Simulation summary

formula & symmetry & system & theory & result & lab value \\
\hline
NiBaS2 & P4/nmm, no. 129 & uniaxial strain ε = -2% along [110] & DFT-PBEsol & E_strained − E_unstrained 4.141 meV per atom; σ (uniaxial, tension positive) -3.179 GPa & - \\
PdPtSbBi & P3m1, no. 156 & - & PET-OMAD-S (machine-learned potential) & formation energy per atom -0.37 eV atom⁻¹ & - \\
SnMgSe2 & P4/mmm, no. 123 & - & DFT (LDA) & mean density of states in a window of roughly ±0.2 eV centred on EF 0.088 states/eV per atom & - \\
2H-GaCuO2 & - & - & WC & V/N 11.1 Å³/atom & GaCuO2 (R-3m): volume 11.32 Å³/atom (diffraction) \\